Calculated properties

1. V₆Sr₂BaO₁₈ (C222, orthorhombic): PBE+U V/N 15.8 A^3/atom
2. AsSbSTe2 (R3m): PET-OMat-S+D3(BJ) (machine-learned potential) (remark: without LO-TO splitting) highest Γ-point phonon frequency 207 1/cm
3. PbCsFBr₂ (P4/mmm, tetragonal), uniaxially strained by -0.75% along [110]: PBE0@PBE calculated E_g^dir 3.000 eV
4. NbVO₄ (Cmmm, orthorhombic): DFT (PBEsol) heat of formation -2.59 eV/atom
5. NaMgAs (P4/nmm), +1.5% uniaxial strain along [001], other dimensions held: HSE06@PBE calculated E_gap 1.55 eV
6. ReSTe (P-6m2, hexagonal): r2SCAN meta-GGA (remark: doubtful: it includes the strain energy of another functional's geometry) heat of formation -0.01 eV/atom
7. ordered SnS₀.₅Se₀.₂₅Te₀.₂₅ (Pmmm, orthorhombic): DFT (PBEsol) calculated E_gap 0.00 eV
8. TaBiS₂Se₂ (Cm, monoclinic), uniaxially strained by -3% along [010]: PBE+D3(BJ) longest S–X distance (X = first-shell neighbor) 2.813 Å, mean strain normal to the load axis 0.891 %
9. La₃Ge₂N₃O₄ (I-4m2, tetragonal): r2SCAN meta-GGA ρ 7.270 g/cm^3, ⟨d_NN⟩ 2.137 Å, unit-cell edge length a 3.807 Å, unit-cell parameter c 21.05 Å, average distance from the Ge site to its 5 nearest neighbors 1.909 Å
10. ZnSr₂N₂ (I4/mmm, tetragonal), ε_biax = +1% in the (100) plane: DFT-LDA strain energy 2.101 meV/atom, average in-plane stress (σ_xx + σ_yy)/2 (tensile > 0) 1.854 GPa
11. ordered Ta₀.₂₅Nb₀.₇₅ (Fm-3m, cubic), (001) in-plane biaxial strain of +2%, no out-of-plane cell relaxation: DFT (PBEsol) ⟨d_NN⟩ 2.872 Å, shortest bond length from Nb to its first coordination sphere 2.872 Å, longest Nb–X distance (X = first-shell neighbor) 2.872 Å
12. ordered Hf₀.₅Ti₀.₅TaNbC₃ (P3m1, trigonal), uniaxially strained by +1.2% along [0001]: DFT (PBEsol) calculated E_gap 0.00 eV
13. hcp cobalt metal (P6₃/mmc, hexagonal): DFT (PBEsol) V/N 10.4 A^3/atom [measured: volume = 11.07 Å³/atom (diffraction)]
14. HfZr3Mo2N6 (P-3m1): PET-MAD-S 1.6 (machine-learned potential) G_VRH 144.9 GPa, Young's modulus (Voigt–Reuss–Hill average) 365.8 GPa, C11 394.2 GPa, C12 135.9 GPa, C13 190.5 GPa, C33 529.4 GPa
15. ordered PbS₀.₅Te₀.₅ (C2/m, monoclinic), uniaxially strained by -1.5% along [001]: DFT (PBEsol) (remark: doubtful: the gap is so narrow that the bands may be inverted) hole conductivity effective mass (directional harmonic mean) 0.110 m_0
16. Zn₂MgO₃ (Imm2, orthorhombic), at 15 GPa: DFT (PBE) conduction-band effective mass 0.25 m_0